Simulation summary

SCAN predicts that a 2D sheet of HfSSe has an EA of 5.04 eV.
DFT-r2SCAN gives Bi2FeAlO6 (space group R3) (+2% biaxial strain in the (0001) plane) (remark: not the ground state; doubtful: two programs disagree under PBEsol) an energy difference ΔE with respect to the unstrained lattice of 9.635 meV per atom.
DFT-PBE gives orthorhombic Cd₃MgSe₄ (space group Amm2) a mean atomic volume of 29.1 Å³/atom.
Stillinger-Weber (force field) gives cubic SZn (+1% biaxial strain parallel to (111)) a mean atomic volume of 19.9 Å³/atom. In experiments on unstrained SZn (F-43m), the volume is 19.09 Å³/atom (diffraction).
DFT-PBEsol predicts that rhombohedral CaF₄Pb (space group R3̄m) (-2% biaxial strain parallel to (0001)) has a lowest zone-centre optic mode frequency (negative when imaginary) of 89.84 1/cm, an ε_∞ (isotropic average) of 2.918, a directionally averaged long-wavelength refractive index of 1.708 and a n_e − n_o of -0.018.
DFT-PBEsol gives cubic AlCoNi (space group F4̄3m) (same cell size and shape as CoCuAl) a density of states within about 0.2 eV of the Fermi energy of 1.688 states/eV per atom, a Fermi-surface average of v_F of 1.646 10⁵ m/s, a spin polarization near the Fermi level of -72.33 % and a maximum local spin moment of 1.358 Bohr magnetons.
Stillinger-Weber (force field) gives trigonal Cd₄S₇SeZn₄ (space group P3m1) an elastic stiffness c44 of 33.83 GPa.
LAK predicts that anti-CdI2-type OTi₂ (space group P3̄m1) has a density of states within about 0.2 eV of the Fermi energy of 0.321 states/eV per atom and a Fermi-surface average of v_F of 4.162 10⁵ m/s.
GW (G0W0@PBE) predicts that zinc-blende GaAs (space group F-43m) has a calculated minimum direct energy gap of 0.961 eV. Measurements on GaAs (F-43m) find a band gap of 1.35 eV (ZnS type, 298 K).
SevenNet-l3i5 (machine-learned potential) gives θ-NTa an E_f of -1.18 eV/atom. In experiments on NTa (hexagonal), the formation enthalpy is -251 kJ/mol (298 K).
DFT-HSE06 predicts that hexagonal BN (space group P6̄m2) ((0001) in-plane biaxial strain of +2%, no out-of-plane cell relaxation) has a calculated minimum direct energy gap of 5.670 eV. Measurements on BN (hexagonal layered, P63/mmc) find a smallest direct gap of 6.36 eV (film, 300 K, photocurrent excitation spectroscopy).
WC gives tetragonal AsMo (space group I4₁md) (same cell size and shape as NbAs) a density of states within about 0.2 eV of the Fermi energy of 0.774 states/eV per atom and a Fermi-surface average of v_F of 3.249 10⁵ m/s.
r²SCAN+rVV10 predicts that hexagonal MoSe₄W (space group P6̄m2) has an E_f of -0.68 eV/atom.
SevenNet-l3i5 (machine-learned potential) predicts that rhombohedral HO₃Ta (space group R3̄) has an E_f of -1.77 eV/atom.
GW (G0W0@PBEsol) predicts that tetragonal Al₂AsSb (space group P4̄m2) (uniaxial [100] strain of -2%) has a calculated band-gap energy of 1.16 eV.
RPBE predicts that tetragonal Ca₂CuFeO₄ (space group P4/mmm) (+2.4% biaxial strain parallel to (001)) has a magnetic moment per atom of 0.43 μB per atom.
DFT-PBE predicts that monoclinic GeMgSe₄Zn (space group C2/m) has a density of states within about 0.4 eV of the Fermi energy of 0.255 states/eV per atom.
GW (G0W0@PBE) predicts that rocksalt ClK (space group Fm3̄m) has a calculated band-gap energy of 8.05 eV. As measured, ClK (Fm-3m) has a band gap of 8.69 eV.
DFT-PBEsol predicts that tetragonal BaO₃Ti (space group P4mm) (remark: without LO-TO splitting) has a maximum zone-center phonon frequency (no LO-TO splitting) of 523 1/cm. Experimentally, it has a highest zone-centre phonon of 515 cm⁻¹ (single crystal, Raman).
DFT-PBE gives MgZnW2O8 (space group P2) an E_f of -2.18 eV/atom.
DFT (LDA) predicts that hexagonal CSi (space group P6₃/mmc) (uniaxial [112̄0] strain of -2%) has a lowest zone-centre optic mode frequency (negative when imaginary) of 182.1 1/cm.
rev-vdW-DF2 gives orthorhombic PdSe₂ (space group Pbca) a density of states within about 0.4 eV of the Fermi energy of 0.574 states/eV per atom and a relative energy (pyrite phase = 0) of -0.140 meV per atom.
DFT-PBE gives PdCrO2 (space group R-3m) (remark: not the ground state) a Fermi-surface average of v_F of 2.986 10⁵ m/s and a maximum local spin moment of 2.753 Bohr magnetons. When it is measured, the ordered moment is 2.2 μB (for Cr, at 2 K, by neutron diffraction, on a single crystal).
DFT-PBEsol gives trigonal Co₂Pd (space group P3̄m1) (remark: without LO-TO splitting) a maximum zone-center phonon frequency (no LO-TO splitting) of 298 1/cm.
DFT-PBE gives cubic HfN (space group Fm3̄m) (same cell size and shape as NbN) a density of states within about 0.2 eV of the Fermi energy of 0.276 states/eV per atom and a Fermi-surface average of v_F of 11.73 10⁵ m/s.
DFT-PBEsol predicts that orthorhombic MoO₉W₂ (space group Cmmm) (uniaxial [010] strain of -1.5%) has a calculated minimum direct energy gap of 1.000 eV.
PBE+D3 gives tetragonal BiF₂I₂Na (space group P4mm) a calculated band-gap energy of 1.36 eV.
DFT-PBEsol predicts that α-CaF₂ (-2.4% biaxial strain parallel to (001)) has a mean atomic volume of 12.8 Å³/atom. Experiment gives unstrained CaF2 (Fm-3m) a volume of 13.58 Å³/atom (diffraction).
SevenNet-l3i5 (machine-learned potential) gives tetragonal CoLa₂O₄ (space group I4/mmm) a mean atomic volume of 13.9 Å³/atom. In experiments on CoLa2O4 (Cmce), the volume is 13.50 Å³/atom (diffraction).
SevenNet-l3i5+D3(BJ) (machine-learned potential) gives rhombohedral CdSe₂Zn (space group R3m) a mean atomic volume of 25.6 Å³/atom.
DFT (LDA) gives orthorhombic In₅N₈Y₃ (space group Cmm2) (+2.4% biaxial strain parallel to (001)) a mean atomic volume of 13.3 Å³/atom.
DFT-PBEsol gives trigonal CoO₂Zn (space group P3m1) (P3m1-type order, 17% pairs of dissimilar atoms) a density of 5.657 g/cm^3, an avg. NN distance r_NN of 1.947 angstrom, an a-axis length of 3.187 angstrom and a unit cell dimension c of 15.65 angstrom.